Benchmark for C14H16AuS6 (P-1)

Volume. Calculations give 11.2 Å³/atom with r2SCAN+rVV10. Measurements give 11.90 Å³/atom (293 K, diffraction).